DFT results

We ran DFT (PBE) on Mo6 Nb1 W1 (Pmmm) (uniaxial strain ∥ [100]: +3.6%, transverse dimensions constant) (remark: doubtful) and found that its total energy per atom referenced to zero strain is 26.39 meV atom⁻¹. When Ga1 Mg2 Ni3 (R-3m) (+1.5% uniaxial strain parallel to [1-100]) is calculated with DFT (PBEsol), the average DOS within approximately ±0.2 eV of the Fermi level is 0.468 states/eV per atom, the total energy per atom referenced to zero strain is 1.569 meV atom⁻¹ and the uniaxial stress (+ tensile, − compressive) is 2.617 GPa. We ran PBE+D3(BJ) on Ga1 In1 Se1 Te1 (P-6m2) (external pressure of 2 GPa) and found that its volume per atom is 28 Å³ per atom. When ZrGeO4 (Cmmm) is calculated with DFT (PBE), the formation enthalpy is -2.4 eV/atom. We ran DFT (PBEsol) on Fe1 Ni2 Pt1 (R-3m) and found that its formation enthalpy is 0.0 eV/atom. When K2 Nb1 O6 Ta1 (P4mm) (-1% equibiaxial strain in (001)) is calculated with DFT (PBE), the total energy per atom referenced to zero strain is 2.936 meV atom⁻¹ and the mean in-plane stress σ_∥ (positive = tensile) is -3.400 GPa. We ran SCAN on Al1 O3 Ti1 (R-3) (remark: doubtful: the average over energy may be far from the value at the Fermi level itself, and can even change the other way) and found that its average DOS within approximately ±0.2 eV of the Fermi level is 0.386 states/eV per atom. When Bh CoPt (P-6m2) (external pressure of 4 GPa) is calculated with rSCAN, the average DOS within approximately ±0.2 eV of the Fermi level is 0.839 states/eV per atom, the mean magnitude of the group velocity on the Fermi surface is 4.292 10⁵ m/s, the spin polarization P close to the Fermi level is -63.95 % and the highest spin moment of any atom is 2.050 μ_B. In experiments on CoPt (P4/mmm) at ambient pressure, the ordered moment is 1.7 μB (powder, for Co, neutron diffraction). We ran DFT (PBEsol) on Ge3 Si1 (P-6m2) and found that its volume per atom is 22 Å³ per atom. When Hf2 Se4 Te2 Ti1 (P3m1) is calculated with r²SCAN+rVV10 (remark: doubtful: it includes the strain energy of another functional's geometry), the formation enthalpy is -1.2 eV/atom. When Cs1 F6 Pb2 Tl1 (R3) is calculated with WC, the theoretical lowest direct band-gap energy E_dir is 3.902 eV. We ran DFT (r2SCAN) on Ga1 In1 O3 (P63/mmc) and found that its theoretical lowest direct band-gap energy E_dir is 2.459 eV. Experimentally, Ga1 In1 O3 (β-Ga2O3 type, C2/m) has a band gap of 3.3 eV (approximate).